Calculations on Au2RuO5 (P1) with r2SCAN yield an atomic volume of 20.1 A^3/atom. With r2SCAN, we obtain for In3N (P3m1, trigonal) an atomic volume of 21.1 A^3/atom. Calculations on BiGeNbSe6 (P-31m, trigonal) with r2SCAN+rVV10 yield an atomic volume of 28.3 A^3/atom. With r2SCAN+rVV10, we obtain for MoBi2O5 (P1, triclinic) an atomic volume of 15.2 A^3/atom. With r2SCAN, we obtain for Ga2Ti2N (R-3m, rhombohedral) an atomic volume of 14.1 A^3/atom. Calculations on Ag3Sc2Sb3 (Cmcm, orthorhombic) with r2SCAN+rVV10 yield an atomic volume of 22.7 A^3/atom. Calculations on Ag2CuHf (P4, tetragonal) with r2SCAN yield an atomic volume of 17.5 A^3/atom. With r2SCAN, we obtain for PtY2O5 (P42/m, tetragonal) an atomic volume of 13.5 A^3/atom. With r2SCAN, we obtain for GeN (C2/m) an atomic volume of 14.0 A^3/atom. With r2SCAN, we obtain for Re2MnO6 (P-31m, trigonal) an atomic volume of 9.9 A^3/atom. With r2SCAN+rVV10, we obtain for PO (P-1, triclinic) an atomic volume of 14.7 A^3/atom. With r2SCAN+U, we obtain for Fe2Li3O5 (P-1, triclinic) an atomic volume of 8.5 A^3/atom. Calculations on PaSc3Ir4Sb4 (P-43m) with r2SCAN yield an atomic volume of 21.8 A^3/atom. With r2SCAN+rVV10, we obtain for Mg5N2Te2 (Imma) an atomic volume of 18.2 A^3/atom. With r2SCAN, we obtain for Mg3BN3 (P63/mmc, hexagonal) an atomic volume of 12.4 A^3/atom. Measurements on it find a volume of 12.46 Å³/atom (diffraction). Calculations on Sc4As3 (I4/mmm, tetragonal) with r2SCAN+rVV10 yield an atomic volume of 20.1 A^3/atom. Calculations on BaNi2TiO6 (Cm) with r2SCAN+U yield an atomic volume of 11.6 A^3/atom. Calculations on LaYCrO6 (Cc) with r2SCAN yield an atomic volume of 13.2 A^3/atom. Calculations on Cu3In (C2/m) (no spin) with r2SCAN yield an atomic volume of 14.8 A^3/atom. Calculations on Sc2TeO6 (P-31c) (no spin) with r2SCAN+rVV10 yield an atomic volume of 11.7 A^3/atom. With r2SCAN, we obtain for TiCa2O4 (Pnma, orthorhombic) (non-spin-polarized) an atomic volume of 14.8 A^3/atom. Calculations on RuCo2BaO5 (P1, triclinic) with r2SCAN+U yield an atomic volume of 13.1 A^3/atom. With r2SCAN, we obtain for Al5Ga3Fe2 (P4/mmm, tetragonal) an atomic volume of 15.8 A^3/atom. With r2SCAN, we obtain for SnCa2SiTe6 (Pbam, orthorhombic) an atomic volume of 35.0 A^3/atom. Calculations on Mn3Zr2Ge (P63/mmc, hexagonal) with r2SCAN yield an atomic volume of 16.8 A^3/atom. With r2SCAN, we obtain for Sc4GeSe3 (I4/mmm, tetragonal) an atomic volume of 20.6 A^3/atom. With r2SCAN, we obtain for VMoC (C2/m) an atomic volume of 11.7 A^3/atom. Calculations on ZnCoZr3 (Cmcm, orthorhombic) with r2SCAN yield an atomic volume of 18.8 A^3/atom. Calculations on PtZnO2 (Pbcm, orthorhombic) with r2SCAN yield an atomic volume of 11.9 A^3/atom. Calculations on BiIn5Se (P21/m, monoclinic) with r2SCAN+rVV10 yield an atomic volume of 28.3 A^3/atom. With r2SCAN+rVV10, we obtain for Au2CuGeP2 (P-1, triclinic) an atomic volume of 17.6 A^3/atom. Calculations on GeV2S7 (P1, triclinic) with r2SCAN+rVV10 yield an atomic volume of 22.2 A^3/atom.